HgAsNI$_2$ (Amm2), pressure: 3 GPa / HSE06@PBE / calculated band gap 1.64 eV
BaGa$_2$H$_2$ (P-3m1) / r2SCAN+rVV10 / density of states within about 0.2 eV of the Fermi level 0.042 states/eV per atom
zinc blende gallium antimonide, +4.5% biaxial strain in (001), no Poisson relaxation / PBEsol / energy relative to the unstrained cell 36.29 meV/atom / mean in-plane stress, positive in tension 4.337 GPa
wurtzite boron phosphide (P6$_3$mc) / PBE / hole mass (harmonic mean over directions) 0.363 m_e
ZrNiAl-type LaPdSn / MS2 (remark: doubtful: it includes the strain energy of another functional's geometry) / formation energy -1.01 eV per atom
MnPtNi$_6$ (P4/mmm), pressure: 10 GPa / LDA / magnetic moment 0.76 μB per atom
ordered WS$_{0.25}$Se$_{1.75}$ (P3m1), +1.2% isotropic strain within the (0001) plane / PBE / hole mass (harmonic mean over directions) 0.855 m_e
ordered Sn$_{0.5}$Ge$_{0.5}$Se$_2$ (P2$_1$/c), ε_[010] = +1.6%, uniaxial / PET-OMat-S (machine-learned potential) / volume 27.8 Å³ per atom
L12 AuCu3 (Pm-3m), -1.6% biaxial strain in the (001) plane / PBEsol / volume 12.8 Å³ per atom; vs measured: unstrained AuCu3 (Pm-3m): volume = 13.08 Å³/atom (diffraction)
ordered LiTa$_{0.5}$Nb$_{0.5}$O$_3$ (R3), ε_[0001] = -1.6%, uniaxial / PET-OMat-S+D3(BJ) (machine-learned potential) / energy relative to the unstrained cell 1.683 meV/atom / uniaxial stress, positive in tension -3.166 GPa
tetragonal ruthenium sesquisilicide, uniaxial ε_[001] = -4.5%, ε$_⊥$ = 0 / HSE06@PBE / calculated band gap 0.67 eV; vs measured: unstrained Ru2Si3 (tetragonal, P-4c2): band gap = 0.44 eV (high-temperature phase, above 1200 K, high-temperature resistivity)
SnZnSSe (R3m) / PBEsol / density 4.530 g/cm³ / mean distance to the nearest neighbour 2.479 Å / lattice constant a 3.948 Å / lattice constant c 24.05 Å / mean distance from the Sn site to its 4 nearest neighbours 2.863 Å
MnN2O6 (Pa-3) / PBEsol / calculated band gap 1.34 eV
LiMn$_2$N$_2$F$_2$ (Cm), +0.5% isotropic strain within the (001) plane / PBE (remark: not the ground state; doubtful: the gap is so narrow that the bands may be inverted) / hole mass (harmonic mean over directions) 6.226 m_e
Cu$_2$Cd$_3$Sn$_3$O$_8$ (C2) / r2SCAN / formation energy -1.10 eV per atom
ordered Hf$_{0.5}$Zr$_{0.5}$Si$_2$ (F222) / PET-OMAD-S (machine-learned potential) / shear modulus (Hill average) 81.42 GPa / Young's modulus (Hill average) 200.7 GPa / Poisson's ratio (Hill average) 0.233 / longitudinal speed of sound in a polycrystal 5.948 km/s / transverse speed of sound in a polycrystal 3.512 km/s / elastic Debye temperature 459.6 K